CsAlO2 (Fd-3m)
functional: PBE
volume: 17.3 Å³ per atom
expt.: volume 16.60 Å³/atom (diffraction)

LiPd5PtCd (P4/mmm, #123)
functional: PBEsol
volume: 14.7 Å³ per atom

Ca6SnPbO2 (Fm-3m)
functional: PBE
volume: 22.9 Å³ per atom

AgAu (P6_3/mmc, #194)
functional: PET-OMat-S (machine-learned potential)
volume: 17.8 Å³ per atom

GaAlP2 (P-4m2, #115)
functional: PET-OMat-S (machine-learned potential)
volume: 20.9 Å³ per atom

TaWMo (Amm2, #38)
functional: EAM (force field)
volume: 16.4 Å³ per atom

Ba2Si3Ge (Imm2)
functional: PBEsol
volume: 25.4 Å³ per atom

ZnIn2 (I4/mcm, #140)
functional: MACE-MPA-0 (machine-learned potential)
volume: 23.0 Å³ per atom

CoFe (P2/c, #13)
functional: PBEsol
volume: 11.0 Å³ per atom
expt.: CoFe (Pm-3m): volume 11.66 Å³/atom (diffraction)

GeSiO4 (C2221)
functional: PBEsol
volume: 15.5 Å³ per atom

RbAsO2 (Pbcm, #57)
functional: PBE+D3(BJ)
volume: 19.6 Å³ per atom
expt.: volume 19.13 Å³/atom (diffraction)

kesterite-type Cu2ZnSnS4
functional: PBEsol
volume: 19.5 Å³ per atom
expt.: volume 20.02 Å³/atom (293 K, diffraction)

BeZn (R-3m, #166)
functional: MACE-MPA-0 (machine-learned potential)
volume: 10.8 Å³ per atom

Li4SiGeO6 (Cm)
functional: LDA
volume: 10.0 Å³ per atom

Pb2TeS (R-3m, #166)
functional: PET-OMAD-S (machine-learned potential)
volume: 29.4 Å³ per atom

TaNbN2 (P-6m2)
functional: PBE
volume: 10.7 Å³ per atom